trigonal As1 In3 P2 (11-20) (P3m1), 6.2 Å film by HSE06@PBE → calculated min. direct gap 1.418 eV
β-V2O5 (P21/m) by PBE+D3(BJ) → calculated min. direct gap 1.719 eV [measured: V2O5 (Pmmn): smallest direct gap 2.3 eV (powder, diffuse reflectance)]
4H-SnS2, freestanding sheet, 2 layers by PBE+D3(BJ) → calculated min. direct gap 1.666 eV [measured: bulk SnS2 (CdI2 type, P-3m1): smallest direct gap 2.88 eV (single crystal, forbidden direct transitions, optical absorption)]
YScN2 (P4/mmm), (110) surface, 7.1 Å film by HSE06 → calculated min. direct gap 1.158 eV